HSE06 predicts that magnesium silicon nitride (MgSiN2) (space group R-3m) (at the lattice parameters of MgCN2) has a calculated lowest direct bandgap of 1.389 eV. Measurements on MgSiN2 (Pna21) find a smallest direct gap of 6.35 eV (film, optical transmittance).
LDA predicts that BaSrCl4 (space group P4/mmm) (1 + 1 superlattice) has a compression modulus of 43 GPa.
r²SCAN gives Ga1 H4 Rb1 (space group F-43m) (+0.5% equibiaxial strain in (111)) an energy difference ΔE with respect to the unstrained lattice of 0.052 meV per atom and a ⟨σ_∥⟩ (tension positive) of 0.094 GPa.
HSE06 predicts that Sr2ZrAlO6 (space group Fm-3m) has a mean atomic volume of 12.4 A^3/atom.
r²SCAN predicts that CuInSe2 (space group P-4m2) (remark: without LO-TO splitting) has a highest Γ-point phonon frequency of 208 cm⁻¹. As measured, CuInSe2 (I-42d) has a highest zone-centre phonon of 212 cm⁻¹ (unpolarised far-infrared reflectivity).
LDA gives Al1 Co1 Ir1 Ta1 (space group R3m) (-3% equibiaxial strain in (110)) a largest single-site spin moment (m_max) of 1.034 μ_B.
optB88-vdW gives Cd1 Mg3 S3 Se1 (space group Cm) an electron effective mass of 0.22 m₀.
r²SCAN predicts that Sn2Ge3S2Te3 (space group Cm) has a calculated lowest direct bandgap of 0.694 eV.
HSEsol+SOC gives Ag1 Cu1 La2 Si2 (space group P-6m2) a DOS within ~0.2 eV of E_F of 0.213 states/eV per atom.
PET-OMAD-S (machine-learned potential) gives zinc-blende AlP (space group F-43m) (-1.5% biaxial strain in the (111) plane) a Tr(κ_L)/3 at 300 K of 87.04 W m-1 K-1, a lattice thermal conductivity perpendicular to the c axis at 300 K of 84.86 W m-1 K-1, a κ_ph ∥ c at 300 K of 91.41 W m-1 K-1 and an average κ_L at 300 K (isotopically pure) of 87.04 W m-1 K-1. When unstrained AlP (F-43m) is measured, the thermal conductivity is 0.9 W/(cm K) (300 K). When unstrained AlP (cubic, F-43m) is measured, the thermal conductivity is 92 W/(m K). When unstrained AlP (sphalerite, F-43m) is measured, the thermal conductivity is 92 W/(m K) (300 K).
LDA predicts that Al1 As3 In3 Sb1 (space group Pm) has an enthalpy of formation of -0.21 eV atom⁻¹.
rev-vdW-DF2 predicts that Ba2InAl3 (space group Cm) has a DOS within ~0.2 eV of E_F of 0.161 states/eV per atom.